Calculated properties

## CaGa7 (Fm-3m)
DFT-PBEsol results
mean atomic volume: 18.6 Å^3/atom

## Nb₄NiP (#125)
DFT-r2SCAN results
mean atomic volume: 15.6 Å^3/atom

## SrAuGe (#187)
DFT-r2SCAN results
mean atomic volume: 25.3 Å^3/atom

## rock-salt AgBr (Fm-3m)
HSE06+D3 results
mean atomic volume: 23.2 Å^3/atom
measured: volume = 24.04 Å³/atom (diffraction)

## BaNiS₂ (#129)
DFT-PBEsol results
mean atomic volume: 20.6 Å^3/atom
measured: volume = 21.82 Å³/atom (diffraction)

## BaAg₆As₂ (#123)
DFT-r2SCAN results
mean atomic volume: 21.0 Å^3/atom

## Y₂ZrO₅ (#14)
DFT-r2SCAN results
mean atomic volume: 13.4 Å^3/atom

## TlPb₃ (#221)
DFT-r2SCAN results
mean atomic volume: 30.7 Å^3/atom

## thallium hexafluoroarsenate (TlAsF₆) (#148)
DFT-r2SCAN results
mean atomic volume: 15.2 Å^3/atom

## Ti₂TcSi₆ (#139)
DFT-r2SCAN results
mean atomic volume: 13.5 Å^3/atom

## Na₂SrZn (#99)
DFT-r2SCAN results
mean atomic volume: 33.4 Å^3/atom

## Mg3ZnO4 (Pmn21)
DFT-r2SCAN results
mean atomic volume: 11.8 Å^3/atom